| Crystal | Symmetry | Case | observed | Theory | Result |
|---|---|---|---|---|---|
| orthorhombic Rh<sub>3</sub>Pt<sub>4</sub> | Immm | - | - | SevenNet-l3i5 (machine-learned potential) | V/N 15.1 Å^3/atom |
| hexagonal gallium(III) phosphate | P6<sub>2</sub>22 | - | GaPO4 (P3121): band gap 7.1 eV | evGW@r2SCAN | calculated band-gap energy 8.95 eV |
| SnHg3Se4 | I-42m | - | - | MS-PBEl | calculated band-gap energy 0.27 eV |
| monoclinic NbMn<sub>2</sub>Te<sub>6</sub> | C2/m | (010) biaxial strain, ε = -0.8% | - | rVV10 | electronic density of states near the Fermi level (within about 0.2 eV) 0.460 states/eV per atom; spin polarization around the Fermi energy -37.12 %; maximum site-projected spin moment 2.536 μB; E(ε) − E(0) 0.703 meV atom⁻¹; mean in-plane stress σ<sub>∥</sub> (positive = tensile) -0.579 GPa |
| PdCu2Si | Amm2 | - | - | r2SCAN meta-GGA | electronic density of states near the Fermi level (within about 0.2 eV) 0.299 states/eV per atom; energy difference ΔE with respect to the I4/mmm phase 7.01 meV atom⁻¹ |
| tetragonal Zr<sub>8</sub>V | I4/mmm | (001) biaxial strain, ε = -3% | - | DFT (PBEsol) | electronic density of states near the Fermi level (within about 0.2 eV) 1.660 states/eV per atom; mean in-plane stress σ<sub>∥</sub> (positive = tensile) -0.239 GPa |
| L21 MnCo<sub>2</sub>Ge | - | - | saturation moment per atom 1.28 μB | DFT (PBEsol) | total magnetic moment per atom 1.25 μ_B/atom |
| orthorhombic Bi<sub>2</sub>TeO<sub>6</sub> | Cmce | uniaxial strain ε = +2% along [010] | - | HSE06 hybrid DFT | calculated direct band gap 2.857 eV |
| monoclinic Mg<sub>4</sub>ZnCdSe<sub>6</sub> | C2 | - | - | MACE-MPA-0 (machine-learned potential) | ΔH<sub>f</sub> -0.97 eV atom⁻¹ |
| orthorhombic Zr<sub>3</sub>Pt<sub>2</sub>NiSi<sub>3</sub> | Imm2 | - | - | TASK | electron effective mass 0.97 m₀ |
| Rh2CoBi | I4/mmm | - | - | vdW-DF2 | electronic density of states near the Fermi level (within about 0.2 eV) 0.458 states/eV per atom; average band velocity magnitude at E<sub>F</sub> 4.273 10⁵ m/s; spin polarization around the Fermi energy 7.17 %; maximum site-projected spin moment 1.560 μB; E<sub>MAE</sub> (easy axis > 0) 0.100 meV atom⁻¹; MCA energy density (+ easy axis, − easy plane) 1.068 MJ/m³ |
| rhombohedral B<sub>2</sub>PAs | R3m | (10-10) biaxial strain, ε = -1.2% | - | r2SCAN-L | hole effective mass (harmonic mean over directions) 0.257 m₀; E(ε) − E(0) 4.758 meV atom⁻¹; mean in-plane stress σ<sub>∥</sub> (positive = tensile) -4.882 GPa |